First-principles data

| compound | symmetry | case | method | remark | result | experiment |
|---|---|---|---|---|---|---|
| NbAu$_4$ | I4/mmm | - | SOGGA | - | density of states within about 0.2 eV of the Fermi level 0.508 states/eV per atom | - |
| Ag$_6$ZnGa | P4/mmm | - | DFT-r2SCAN | - | density of states within about 0.4 eV of the Fermi level 0.280 states/eV per atom | - |
| Fe$_6$Pt$_2$PdNi | P4mm | - | DFT-PBEsol | - | density of states within about 0.4 eV of the Fermi level 0.933 states/eV per atom; spin polarisation near the Fermi level -35.56 %; shear modulus (Hill average) 90.01 GPa; Young's modulus (Hill average) 236.6 GPa; elastic constant C11 383.8 GPa; elastic constant C12 95.24 GPa | - |
| (110)-oriented MnFeNiGa surface | F$\bar{4}$3m | 6.0 Å film | HISS | doubtful | work function 4.88 eV | - |
| NaCu$_4$Se$_2$S$_2$ | P3m1 | - | DFT-PBEsol | - | volume 17.5 Å³/atom | - |
| CsRb$_3$Zn$_2$Sn$_2$ | Pm | Ga-on-Zn substitution, 1 in 8 | DFT (LDA) | doubtful | net spin moment of the cell 0.437 μB; largest spin moment on one atom 0.093 μB | - |
| (110)-oriented SrLaCoH$_6$ surface | F$\bar{4}$3m | 10.3 Å film | DFT-HSE06 | doubtful | electron affinity 2.63 eV | - |
| Mg$_{10}$Zn$_2$Sc | P$\bar{1}$ | far pair | DFT-HSE06 | doubtful: it includes the strain energy of another functional's geometry | interaction energy of the pair (negative for attraction) -0.058 eV | - |
| Ge$_2$Bi$_2$Se$_5$ | Cm | - | DFT-PBEsol | doubtful: the gap is so narrow that the bands may be inverted | electron effective mass 0.16 m_e | - |
| Ca2Cu3 | - | (10-10) film, about 11 Å thick | WC | - | work function 2.56 eV | - |
| (10$\bar{1}$0)-oriented TaTi$_2$C$_3$ surface | P$\bar{3}$m1 | 10.7 Å film | DFT-HSE06 | - | work function 4.19 eV | - |
| Mg2Pd | I41/amd | neutral Mg vacancy (6-fold site), 48-atom cell | DFT-HSE06 | - | density of states within about 0.4 eV of the Fermi level 0.333 states/eV per atom | - |
| stannite-type Cu$_2$CdSiTe$_4$ | - | Bi-on-Te substitution, 1 in 16 | DFT-HSE06 | - | computed widest gap near the Fermi level 0.712 eV; computed gap between filled and empty levels 0.000 eV | - |
| BaGa$_2$B$_2$O$_7$ | R32 | - | AM05 | doubtful: it includes the strain energy of another functional's geometry | formation energy -2.39 eV/atom | - |
| fergusonite yttrium niobate | - | Sr-on-Y substitution, 1 in 8 | DFT-HSE06 | doubtful: the k-mesh, or the interpolation on it, may be too coarse | computed widest gap near the Fermi level 5.184 eV | undoped YNbO4 (monoclinic fergusonite, C2/c): band gap = 4.56 eV (powder, 300 K, diffuse reflectance) |
| AlInN2 | P4/mmm | - | DFT (LDA) | - | computed band gap 1.29 eV | Al0.5In0.5N (alloy, wurtzite, P63mc): optical gap = 2.56 eV (film, sputtered on sapphire, degenerate n-type 10^20-10^21 cm-3, Burstein-Moss shifted) |